{"compound": "GaAl2N3", "space_group": "P3m1, #156", "system": "P3m1 order with 17% unlike pairs", "method": "HSE06@PBE", "computed smallest direct gap [eV]": 4.294, "expt.": "GaAl2N3 (alloy, P63mc): band gap = 4.87 eV (film, optical transmittance and reflectance)"}
{"compound": "HfGeTe4", "space_group": "Cmc21, #36", "system": "+1.5% biaxial strain in the (010) plane, other dimensions held", "method": "HSE06@PBE", "computed smallest direct gap [eV]": 0.607}
{"compound": "In2Al2As2SbP", "space_group": "Pm, #6", "system": "-2% biaxial strain in the (100) plane", "method": "hybrid DFT (HSE06)", "computed smallest direct gap [eV]": 1.058}
{"compound": "stannite-type Cu2ZnSnS4", "method": "HSEsol", "computed smallest direct gap [eV]": 1.090}